Simulation summary

[PBEsol] Ir3V [I4/mmm], neutral missing Ir atom (Va_Ir) (site 1 of 2), Ir-rich environment, 32 atoms per supercell: formation energy = 3.24 eV
[LDA] alpha-GeSe [Pnma], sheet, 4 layers (remark: doubtful): cleavage energy = 0.37 J/m²
[PET-OMat-S (machine-learned potential)] Cd4Hg2SSe5 [P3m1]: shear modulus (Hill average) = 15.34 GPa, Young's modulus (Hill average) = 41.28 GPa, elastic constant C11 = 70.05 GPa, elastic constant C12 = 34.19 GPa, elastic constant C13 = 29.44 GPa, elastic constant C33 = 74.12 GPa
[r²SCAN] rocksalt NSc [Fm-3m], (0 0 1) slab, 11.2 Å thick film: ionization energy = 3.67 eV
[PET-MAD-S 1.6 (machine-learned potential)] MoSi2Ti [Pmn2_1] (remark: doubtful: it relaxed to a cell whose proportions differ from the given one's by over 8%): volume = 14.3 Å³ per atom
[PBE] GaP [R-3m], (0001) slab, 6.4 Å thick film: mean distance to the nearest neighbour = 2.277 Å, distance between the film's outermost nuclei = 6.094 Å, shortest distance between two atoms = 2.277 Å
[HSE06] Pb2TeS [R-3m], (11-20) surface, 6.5 Å film: calculated band gap = 0.24 eV
[SevenNet-l3i5 (machine-learned potential)] Hf4S4Se3Te, atomically thin sheet (remark: doubtful: the cell and its end members may not have kept one structure): energy of mixing from HfSTe and HfSSe as such sheets = -4.737 meV/atom
[r²SCAN] Ga2AlAsSb2 [P3m1], neutral Sb vacancy (next to 3 Al and 1 Ga), 24-atom cell, from the pure elements: formation energy = 3.46 eV
[PBE0@PBE] MgO2Zn [R-3m], (11-20) slab, 6.1 Å thick film: calculated band gap = 3.46 eV; vs experiment: Mg0.5Zn0.5O (alloy): band gap = 4.5 eV (film)
[rev-vdW-DF2] Sb3ScSe2Te4 [Pm], atomically thin sheet, 2 monolayers (remark: doubtful): ionization energy = 5.59 eV
[LDA] AsSbSeTe2 [R3m], atomically thin sheet, 2 monolayers: calculated band gap = 0.48 eV
[PBEsol] Al2CoCu3 [R-3m], (11-20) slab, 5.8 Å thick film: density of states within about 0.2 eV of the Fermi level = 0.736 states/eV per atom, largest spin moment on one atom = 1.237 μB
[PBE] Sc3In2N5 [Immm]: electron effective mass = 0.30 electron masses
[PET-MAD-S 1.6 (machine-learned potential)] monoclinic AlGaO3 [C2/m]: volume = 10.0 Å³ per atom
[PBE+D3(BJ)] hexagonal diamond (C), (10-10) slab, 6.5 Å slab, dangling bonds saturated with H: calculated smallest direct gap = 2.287 eV; vs experiment: C (Fd-3m): smallest direct gap = 7.06 eV (extrapolated to 0 K, by spectroscopic ellipsometry, on type IIa diamond, or 7.14 eV by another analysis of the spectra)
[LDA] LiAg2 [P2/m], (001) surface, 20.2 Å film: density of states within about 0.2 eV of the Fermi level = 0.298 states/eV per atom
[PBEsol] In, (100)-oriented film, thickness ≈ 8 Å: lattice constant a = 3.361 Å, lattice constant b = 4.510 Å, mean distance to the nearest neighbour = 3.219 Å, height between the outermost atoms = 6.432 Å
[MACE-MPA-0 (machine-learned potential)] nisbite (NiSb2), (0 1 0) slab, 12.6 Å thick film: surface energy = 0.60 J/m²
[HSE06] InLi2O4Sc [I-4m2], (1 0 0) slab, 6.4 Å thick film: calculated smallest direct gap = 4.429 eV
[PBEsol] Sc2Au2SnGe [P-4m2]: elastic Debye temperature = 278.4 K
[PBE+D3(BJ)] hawleyite (CdS), (1 1 0) slab, 16.5 Å thick film: electron affinity = 4.63 eV; vs experiment: CdS (P63mc): electron affinity = 4.5 eV (approximate value)
[PBEsol] AsIn3PSb [P3m1], S-on-As substitution (S_As) (site 2 of 2), doped with 16.7% sulfur: lattice constant a = 4.379 Å, lattice constant c = 21.25 Å, mean distance from the doped site to its 4 nearest neighbours = 2.679 Å, change in volume per atom = 0.284 %
[PBE+D3(BJ)] WMoS4 [Cm], sheet, 2 layers (remark: doubtful): electron affinity = 3.99 eV